{"compound": "CdMg₂Te₄Zn", "space_group": "P4̄m2, #115", "system": "+3% biaxial strain in the (110) plane", "method": "GGA-PBEsol", "remark": "without LO-TO splitting", "highest phonon wavenumber at q = 0 (without LO–TO splitting) [cm-1]": 285}
{"compound": "MgSiO₃ (magnesium metasilicate)", "space_group": "C2/m, #12", "system": "+0.8% biaxial strain in the (001) plane", "method": "r2SCAN meta-GGA", "remark": "without LO-TO splitting", "highest phonon wavenumber at q = 0 (without LO–TO splitting) [cm-1]": 1043, "measured": "unstrained MgSiO3 (R-3): highest zone-centre phonon 802 cm⁻¹ (powder, 293 K, Raman spectroscopy)"}
{"compound": "TiNBr (titanium nitride bromide)", "space_group": "R3̄m, #166", "method": "rVV10", "remark": "without LO-TO splitting", "highest phonon wavenumber at q = 0 (without LO–TO splitting) [cm-1]": 592}
{"compound": "K3H2F", "space_group": "Immm", "system": "at 3 GPa", "method": "r2SCAN+D3(BJ)", "remark": "without LO-TO splitting", "highest phonon wavenumber at q = 0 (without LO–TO splitting) [cm-1]": 821}
{"compound": "As₂GaIn₃N₂", "space_group": "Cm, #8", "method": "GGA-PBEsol", "remark": "without LO-TO splitting", "highest phonon wavenumber at q = 0 (without LO–TO splitting) [cm-1]": 531}
{"compound": "Al₂As₅Ga₂In", "space_group": "I4̄m2, #119", "method": "PET-OMat-S (machine-learned potential)", "remark": "without LO-TO splitting", "highest phonon wavenumber at q = 0 (without LO–TO splitting) [cm-1]": 368}
{"compound": "Ag₂Si", "space_group": "R3̄m, #166", "method": "MACE-MPA-0 (machine-learned potential)", "remark": "without LO-TO splitting", "highest phonon wavenumber at q = 0 (without LO–TO splitting) [cm-1]": 286}
{"compound": "B₂BaO₆Y", "space_group": "R3̄, #148", "system": "on the lattice of BaScB2O6", "method": "r2SCAN meta-GGA", "remark": "without LO-TO splitting", "highest phonon wavenumber at q = 0 (without LO–TO splitting) [cm-1]": 1302}
{"compound": "L12 Al₃Y", "method": "WC", "remark": "without LO-TO splitting", "highest phonon wavenumber at q = 0 (without LO–TO splitting) [cm-1]": 299}
{"compound": "Na3Ta2NbO9", "space_group": "Cmmm", "method": "GGA-PBEsol", "remark": "without LO-TO splitting", "highest phonon wavenumber at q = 0 (without LO–TO splitting) [cm-1]": 920}
{"compound": "TaH", "space_group": "Cccm", "method": "PET-OMAD-S (machine-learned potential)", "remark": "without LO-TO splitting", "highest phonon wavenumber at q = 0 (without LO–TO splitting) [cm-1]": 1544}
{"compound": "Hf₂Pt₉Ti", "space_group": "P3̄m1, #164", "system": "-2.25% biaxial strain in the (0001) plane, other dimensions held", "method": "GGA-PBEsol", "remark": "without LO-TO splitting", "highest phonon wavenumber at q = 0 (without LO–TO splitting) [cm-1]": 220}